Calculated properties

trigonal AlGa$_2$NP$_2$ [P3m1, no. 156]; DFT (PBEsol); volume: 17.2 Å³/atom
monoclinic Ge$_2$O$_8$SiZr [Pm, no. 6]; DFT (PBE); hole mass (harmonic mean over directions): 1.613 m_e
Al2PAs [Cm], neutral P-on-As antisite, under -3.6% of biaxial strain in the (11-20) plane ({110} on the underlying cubic axes), 36-atom cell, from the pure elements; DFT (PBE) (remark: doubtful: it includes the strain energy of another functional's geometry); defect formation energy: -0.51 eV
orthorhombic Ag$_2$Sr [Imma, no. 74]; DFT (r2SCAN); lattice constant a: 4.817 Å; lattice constant b: 7.714 Å; lattice constant c: 8.256 Å; vs experiment: a = 4.817, b = 7.71, c = 8.263 Å (diffraction, on the paper's own axes)
orthorhombic ClFPb [Pmmn, no. 59], O-on-F substitution, under -2% of biaxial strain in the (100) plane, 1 in 8; DFT (PBE); net spin moment of the cell: 1 μB; largest spin moment on one atom: 0.351 μB
tetragonal HfO$_4$Sn [I4$_1$md, no. 109], (1 1 0) slab, 4.8 Å film; PET-OMat-S (machine-learned potential); surface energy: 1.15 J/m2
trigonal C$_4$CsCuIrRb$_3$ [P3m1, no. 156], (11$\bar{2}$0) slab, 10.9 Å film; DFT (PBEsol); calculated smallest direct gap: 0.660 eV
monoclinic Ga$_5$InS$_2$Se$_4$ [Cm, no. 8]; PET-OMat-S+D3(BJ) (machine-learned potential); shear modulus (Hill average): 17.98 GPa; Young's modulus (Hill average): 45.14 GPa; Poisson's ratio (Hill average): 0.255
rhombohedral MoRe [R$\bar{3}$m, no. 166]; DFT (PBE); volume: 15.5 Å³/atom
orthorhombic ordered ZrTa$_{0.5}$Nb$_{0.5}$N$_2$ [Pmm2, no. 25]; LAK; density of states within about 0.4 eV of the Fermi level: 0.329 states/eV per atom
monoclinic Al$_2$Ni [C2/m, no. 12]; DFT (PBEsol); density of states within about 0.2 eV of the Fermi level: 0.339 states/eV per atom
tetragonal As$_2$BaCuNi [I$\bar{4}$m2, no. 119], (1 0 0) slab, 4.2 Å film; SevenNet-l3i5 (machine-learned potential); surface energy: 0.53 J/m2